{"compound": "ferruccite (NaBF4)", "space_group": "No. 63", "method": "optB86b-vdW", "V/N [Å³ per atom]": 11.9, "observed": "volume 12.11 Å³/atom (diffraction)"}
{"compound": "L12 FeNi3", "space_group": "No. 221", "method": "HSEsol", "V/N [Å³ per atom]": 10.8, "observed": "volume 11.14 Å³/atom (diffraction)"}
{"compound": "chromium gallium carbide Cr2GaC", "space_group": "No. 194", "method": "PBE0", "spin moment of chromium [Bohr magnetons]": 2.23}
{"compound": "Ba2 Ge2 O8 Ti1", "space_group": "No. 35", "method": "DFT-PBEsol", "V/N [Å³ per atom]": 15.7, "observed": "volume 15.61 Å³/atom (diffraction)"}
{"compound": "Bi1 Cd1 Cl1 O2", "space_group": "No. 11", "method": "r²SCAN0", "a-axis lattice constant [Å]": 6.104, "cell length b [Å]": 4.111, "c-axis lattice parameter [Å]": 7.584, "unit cell parameter beta [degrees]": 100.86, "observed": "a = 7.588, b = 4.14, c = 6.059 Å (293 K, powder X-ray diffraction, on the paper's own axes)"}
{"compound": "Gd-Pt compound GdPt", "space_group": "No. 62", "method": "HSEsol", "magnetization M [μB per atom]": 3.58, "observed": "saturation moment per atom 3.35 μB (polycrystal, 4.2 K, spontaneous magnetization)"}
{"compound": "barium terbium niobium oxide Ba2TbNbO6", "space_group": "No. 87", "method": "r²SCAN0", "remark": "of the electrons alone, at long wavelengths", "real part of the refractive index": 2.01, "birefringence Δn": 0.0105}
{"compound": "rock-salt BaO", "space_group": "No. 225", "method": "DFT (r2SCAN)", "elastic modulus C33 [GPa]": 132, "elastic modulus C44 [GPa]": 34.5, "elastic modulus C66 [GPa]": 34.5, "observed": "C44 34 GPa (NaCl structure)"}
{"compound": "wulfenite (PbMoO4)", "method": "r²SCAN+D3", "remark": "D3 may have made this false", "static k value": 25.2, "observed": "static permittivity 40.6 (tetragonal, along c)"}
{"compound": "calcium tantalum oxide CaTa4O11", "space_group": "No. 182", "system": "geometry: r2SCAN", "method": "G0W0@PBE", "computed band gap Eg [eV]": 5.26, "observed": "band gap 4.5 eV (optical transmission)"}
{"compound": "HgTe", "space_group": "F-43m", "method": "DFT-PBEsol", "V/N [Å³ per atom]": 34.5, "observed": "volume 33.85 Å³/atom (diffraction)"}
{"compound": "rock-salt VN", "space_group": "Fm-3m", "method": "revTPSS", "P-wave velocity [km/s]": 8.94, "shear-wave speed [km/s]": 4.96, "θD [K]": 794, "observed": "Debye temperature 420 K (B1, calorimetric, computed per mole of metal atoms, not per mole of all atoms, low-temperature specific heat)"}
{"compound": "α-MoSi2", "method": "revPBE", "V/N [Å³ per atom]": 13.7, "observed": "volume 13.42 Å³/atom (diffraction)"}
{"compound": "corundum-type Mg4Ta2O9", "method": "vdW-DF-cx", "a-axis lattice constant [Å]": 5.177, "c-axis lattice parameter [Å]": 14.049, "observed": "a = 5.161, c = 14.043 Å"}
{"compound": "scheelite-type BaWO4", "space_group": "No. 88", "method": "DFT (r2SCAN)", "optical permittivity ε_opt": 3.27}
{"compound": "Ta-Pt compound TaPt3", "space_group": "No. 11", "method": "revPBE", "ΔEf [eV per atom]": -0.71}